Task: estimate the r2SCAN+rVV10 result for the calcium indium arsenide Ca$_{3}$In$_{2}$As$_{4}$ (Pnnm) (at 300 kelvin).
Answer: phonon thermal conductivity (κ$_{ph}$) 2.0 W/mK, lattice thermal conductivity κ$_{pure}$ of isotopically pure material 2.0 W/mK, lattice contribution to the thermal conductivity with 100 nm grains 1.5 W/mK, lattice thermal diffusivity (D$_{lat}$) 1.3 mm²/s, C$_{V}$ 1.55 MJ/(m³ K) and heat-capacity-weighted anharmonic phonon linewidth as a percentage of frequency 1.9

Task: estimate the r2SCAN meta-GGA result for CuAu-ordered Ga$_{0.5}$Al$_{0.5}$As (P$\bar{4}$m2) (at 300 kelvin).
Answer: phonon thermal conductivity (κ$_{ph}$) 43 W/mK, lattice thermal conductivity κ$_{pure}$ of isotopically pure material 44 W/mK, lattice contribution to the thermal conductivity with 100 nm grains 15 W/mK, lattice thermal diffusivity (D$_{lat}$) 26 mm²/s, C$_{V}$ 1.64 MJ/(m³ K) and heat-capacity-weighted anharmonic phonon linewidth as a percentage of frequency 0.33
Experiment gives Ga0.5Al0.5As (alloy, F-43m) a thermal conductivity of 11 W/(m K) (alloy).

Task: estimate the r2SCAN meta-GGA result for AgGeO(AsO$_{4}$) (C2/c) (at 300 kelvin).
Answer: phonon thermal conductivity (κ$_{ph}$) 3.4 W/mK, lattice thermal conductivity κ$_{pure}$ of isotopically pure material 3.4 W/mK, lattice contribution to the thermal conductivity with 100 nm grains 2.8 W/mK, lattice thermal diffusivity (D$_{lat}$) 1.3 mm²/s, C$_{V}$ 2.69 MJ/(m³ K) and heat-capacity-weighted anharmonic phonon linewidth as a percentage of frequency 2.6

Task: estimate the r2SCAN+U result for FeGeO3 clinopyroxene (C2/c) (at 300 K).
Answer: phonon thermal conductivity (κ$_{ph}$) 7.4 W/mK, lattice thermal conductivity κ$_{pure}$ of isotopically pure material 7.5 W/mK, lattice contribution to the thermal conductivity with 100 nm grains 4.8 W/mK, lattice thermal diffusivity (D$_{lat}$) 2.7 mm²/s, C$_{V}$ 2.70 MJ/(m³ K) and heat-capacity-weighted anharmonic phonon linewidth as a percentage of frequency 1.7

Q: What does r2SCAN meta-GGA give for orthorhombic AlScSr2S5 (Cmc21) (600 K)?
A: The phonon thermal conductivity (κ$_{ph}$) is 1.3 W/mK, the lattice thermal conductivity κ$_{pure}$ of isotopically pure material is 1.3 W/mK, the lattice contribution to the thermal conductivity with 100 nm grains is 1.1 W/mK, the lattice thermal diffusivity (D$_{lat}$) is 0.74 mm²/s, the C$_{V}$ is 1.76 MJ/(m³ K) and the heat-capacity-weighted anharmonic phonon linewidth as a percentage of frequency is 3.9.

Task: estimate the r2SCAN+rVV10 result for BaIn2Se4 (I422) (at 300 K).
Answer: a-axis lattice thermal conductivity 1.2 W/mK, κ$_{L}$,b 1.2 W/mK and lattice thermal conductivity κ$_{l}$ in the c direction 3.3 W/mK

Q: What does r2SCAN meta-GGA give for the zinc iridium tantalum oxide ZnIrTaO$_{6}$ (P4$_{2}$nm) (at 600 kelvin)?
A: The phonon thermal conductivity (κ$_{ph}$) is 2.9 W/mK, the lattice thermal conductivity κ$_{pure}$ of isotopically pure material is 2.9 W/mK, the lattice contribution to the thermal conductivity with 100 nm grains is 2.4 W/mK, the lattice thermal diffusivity (D$_{lat}$) is 0.83 mm²/s, the C$_{V}$ is 3.44 MJ/(m³ K) and the heat-capacity-weighted anharmonic phonon linewidth as a percentage of frequency is 5.5.

Q: What does r2SCAN meta-GGA give for BeZnSi2P4 (I-4) (at 600 K)?
A: The a-axis lattice thermal conductivity is 17 W/mK, the κ$_{L}$,b is 17 W/mK and the lattice thermal conductivity κ$_{l}$ in the c direction is 16 W/mK.

Task: estimate the r2SCAN+rVV10 result for GaGeAsSe (P3m1) (at 300 kelvin).
Answer: a-axis lattice thermal conductivity 26 W/mK, κ$_{L}$,b 26 W/mK and lattice thermal conductivity κ$_{l}$ in the c direction 2.2 W/mK

Q: What does r2SCAN+rVV10 give for orthorhombic PdSe$_{2}$ (at 600 kelvin)?
A: The phonon thermal conductivity (κ$_{ph}$) is 4.0 W/mK, the lattice thermal conductivity κ$_{pure}$ of isotopically pure material is 4.1 W/mK, the lattice contribution to the thermal conductivity with 100 nm grains is 3.1 W/mK, the lattice thermal diffusivity (D$_{lat}$) is 2.2 mm²/s, the C$_{V}$ is 1.87 MJ/(m³ K) and the heat-capacity-weighted anharmonic phonon linewidth as a percentage of frequency is 2.1.

Q: What does r2SCAN meta-GGA give for the silver indium tin sulfide AgInSnS$_{4}$ (Imma) (at 300 kelvin)?
A: The phonon thermal conductivity (κ$_{ph}$) is 2.2 W/mK, the lattice thermal conductivity κ$_{pure}$ of isotopically pure material is 2.2 W/mK, the lattice contribution to the thermal conductivity with 100 nm grains is 1.4 W/mK, the lattice thermal diffusivity (D$_{lat}$) is 1.3 mm²/s, the C$_{V}$ is 1.69 MJ/(m³ K) and the heat-capacity-weighted anharmonic phonon linewidth as a percentage of frequency is 3.0.

Q: What does r2SCAN+U give for AlWO4 (C2/m) (at 600 K)?
A: The phonon thermal conductivity (κ$_{ph}$) is 14 W/mK, the lattice thermal conductivity κ$_{pure}$ of isotopically pure material is 14 W/mK, the lattice contribution to the thermal conductivity with 100 nm grains is 9.7 W/mK, the lattice thermal diffusivity (D$_{lat}$) is 3.7 mm²/s, the C$_{V}$ is 3.75 MJ/(m³ K) and the heat-capacity-weighted anharmonic phonon linewidth as a percentage of frequency is 2.2.

Task: estimate the r2SCAN meta-GGA result for beta-NbON (at 300 kelvin).
Answer: phonon thermal conductivity (κ$_{ph}$) 20 W/mK, lattice thermal conductivity κ$_{pure}$ of isotopically pure material 20 W/mK, lattice contribution to the thermal conductivity with 100 nm grains 12 W/mK, lattice thermal diffusivity (D$_{lat}$) 7.2 mm²/s, C$_{V}$ 2.75 MJ/(m³ K) and heat-capacity-weighted anharmonic phonon linewidth as a percentage of frequency 1.0

Q: What does r2SCAN meta-GGA give for ZrAl3-type Pd3In (I4/mmm) (at 600 K) (remark: metallic, and in good metals electrons carry most of the heat; by r2SCAN, their part is 85 W/(m K) at 300 K; the lattice part leaves out scattering by electrons, so may be too high)?
A: The a-axis lattice thermal conductivity is 2.5 W/mK, the κ$_{L}$,b is 2.5 W/mK and the lattice thermal conductivity κ$_{l}$ in the c direction is 3.0 W/mK.

Task: estimate the r2SCAN+rVV10 result for BaSrMgAsP (Cmc2$_{1}$) (at 300 kelvin).
Answer: phonon thermal conductivity (κ$_{ph}$) 3.0 W/mK, lattice thermal conductivity κ$_{pure}$ of isotopically pure material 3.0 W/mK, lattice contribution to the thermal conductivity with 100 nm grains 1.9 W/mK, lattice thermal diffusivity (D$_{lat}$) 2.2 mm²/s, C$_{V}$ 1.34 MJ/(m³ K) and heat-capacity-weighted anharmonic phonon linewidth as a percentage of frequency 1.5

Task: estimate the r2SCAN+rVV10 result for the barium copper telluride BaCu$_{2}$Te$_{2}$ (Pnma) (at 300 kelvin).
Answer: a-axis lattice thermal conductivity 0.36 W/mK, κ$_{L}$,b 0.63 W/mK and lattice thermal conductivity κ$_{l}$ in the c direction 0.49 W/mK
Measurements on it find a thermal conductivity of 0.61 W/(m K) (polycrystal, 324 K, less the electrons' part) and a thermal conductivity of 0.9 W/(m K) (298 K).